Calculated properties

Calculations on Zn2SiO4-II with PBE yield a lattice parameter a of 7.123 angstrom, a c lattice constant of 6.518 angstrom, a mass density of 4.476 g/cm3 and a mean nearest-neighbor separation of 1.751 angstrom. Experimentally, it has a = 7.007, c = 6.464 Å (diffraction structure refinement). Experimentally, Zn2SiO4 (willemite, R-3) has a density of 3.9 g/cm³.
With optB88-vdW, we obtain for TiCl4 [P2/c] an average electron effective mass of 4.75 mₑ.
Calculations on TaWS2Se2 [P3m1] (-1.2% axial strain in the [1-100] direction) with PBE+D3(BJ) yield a lattice parameter a of 3.259 angstrom, a c lattice constant of 24.81 angstrom, a mass density of 8.474 g/cm3, a mean nearest-neighbor separation of 2.481 angstrom, a shortest center-to-vertex distance in the W coordination polyhedron of 2.415 angstrom and a distance from W to its farthest first-shell neighbor of 2.547 angstrom.
Calculations on LiCu2F5 [Cmcm] (+2.4% axial strain in the [001] direction) with PBEsol yield a magnetization M of 0.25 μB/atom.